DFT results

With PET-MAD-S 1.6+D3(BJ) (machine-learned potential), we obtain for In2TeSe (P3m1) (P3m1 order with 0% unlike pairs) a volume per atom of 32 Å³/atom. With r2SCAN, we obtain for Hg3SnSe3Te (Amm2) a D(E) averaged from about 0.2 eV below to about 0.2 eV above E_F of 0.258 states/eV per atom. With HISS, we obtain for La3Cu2Sn4 (C2/m) (+1% biaxial strain in the (100) plane) a calculated energy band gap of 0.0 eV. With r2SCAN+rVV10, we obtain for MnTaSe3 (manganese tantalum selenide) (P21/m) (remark: doubtful: it relaxed to a cell whose proportions differ from the given one's by over 8%) an E_f of -0.9 eV atom⁻¹. Calculations on C52H32N6 (P-1) (at 1 GPa) with HSE06+D3(BJ) (remark: doubtful: the cell isn't fully relaxed; without LO-TO splitting) yield a highest optical phonon frequency at Γ of 3276 cm^-1. Calculations on FrK2Hg3Sb2 (francium potassium mercury antimonide) (R-3m) with r2SCAN yield a D(E) averaged from about 0.2 eV below to about 0.2 eV above E_F of 0.944 states/eV per atom. Calculations on intermetallic Zr2Rh4CoNi (Cmmm) with MACE-MPA-0 (machine-learned potential) yield a shear modulus (VRH average) of 88.25 GPa, a modulus of elasticity (Hill average) of 228.9 GPa, a Poisson's ratio (Hill) of 0.297, a polycrystalline longitudinal sound velocity of 5.567 km/s, a polycrystalline transverse sound velocity of 2.991 km/s and a θ_D^el of 403.4 K. Calculations on intermetallic TiHg (P4/nmm) with optB86b-vdW (remark: doubtful: it includes the strain energy of another functional's geometry) yield an E_f of 0.0 eV atom⁻¹. With OFR2, we obtain for ordered ZrSi0.5Ge1.5 (C2) (lattice parameters set to Ti2SiGe3 values) a calculated energy band gap of 0.0 eV. With r2SCAN, we obtain for TiTa2Mo (F-43m) a volume per atom of 17 Å³/atom. Calculations on VPbGe (vanadium lead germanide) (P3112) with WC yield a calculated energy band gap of 0.0 eV. Calculations on Na2SeS (P63mc) (-0.8% biaxial strain in the (10-10) plane) with PBEsol yield a volume per atom of 23 Å³/atom. With PET-OMAD-S+D3(BJ) (machine-learned potential), we obtain for C12H14Ru (P212121) a lowest zone-center optical phonon frequency (negative if imaginary) of -66.03 cm^-1. With r2SCAN, we obtain for intermetallic Ti3Ga4 (Immm) (uniaxially strained by +2% along [100], zero transverse strain) a D(E) averaged from about 0.2 eV below to about 0.2 eV above E_F of 0.506 states/eV per atom, an energy relative to the unstrained structure of 2.684 meV per atom and a uniaxial tensile stress (negative in compression) of 3.212 GPa. With r2SCAN+SOC, we obtain for Fe7AlN2 (iron aluminum nitride) (P4/mmm) a D(E) averaged from about 0.2 eV below to about 0.2 eV above E_F of 0.582 states/eV per atom, a highest spin moment of any atom of 3.060 Bohr magnetons and a largest single-atom μ_orb (magnitude) of 0.073 Bohr magnetons. With HISS+SOC, we obtain for Ag3BiO4 (silver bismuth oxide) (Fmm2) (remark: doubtful: so small a gap may close between the k-points) a calculated energy band gap of 0.1 eV. Calculations on CuF2 (cupric fluoride) (Cmce) with LDA (remark: not the ground state) yield a calculated energy band gap of 0.0 eV. Calculations on C11b Cr2Al (I4/mmm) (at 6 GPa) with PBEsol yield a volume per atom of 12 Å³/atom. Calculations on ZrTi2VC4 (zirconium titanium vanadium carbide) (C2/m) ((001) plane strained biaxially by -1.2%) with PBEsol (remark: doubtful: the average over energy may be far from the value at the Fermi level itself, and can even change the other way) yield a D(E) averaged from about 0.2 eV below to about 0.2 eV above E_F of 0.280 states/eV per atom. With PBEsol, we obtain for delafossite cuprous aluminate (R-3m) ([0001] axis strained uniaxially by +2%) a volume per atom of 10 Å³/atom. Experiment gives unstrained CuAlO2 (R-3m) a volume of 10.04 Å³/atom (diffraction). With HSE06, we obtain for SrIn2SnO6 (R-3) an electron effective mass of 0.34 mₑ. With r2SCAN, we obtain for NaRuBiSbO6 (R3) (+2.4% (0001) biaxial strain, out-of-plane dimension fixed) a calculated energy band gap of 0.0 eV. Calculations on MgBe2S3 (magnesium beryllium sulfide) (Cc) with MS-PBEl yield a lowest photon energy hν with α ≥ 10 μm⁻¹ of 5.432 eV, a reflectivity R(λ = 589 nm) of 14.77 %, an index of refraction at 589 nm of 2.248, a k (589 nm) of 0.000, an index of refraction at 193 nm of 3.660 and a k (193 nm) of 1.081. Calculations on Mg2CdZnO4 (magnesium cadmium zinc oxide) (P3m1) ((0001) plane strained biaxially by -1.2%) with HISS yield a calculated min. direct gap of 3.009 eV and a reciprocal of the direction-averaged inverse hole effective mass of 1.324 mₑ.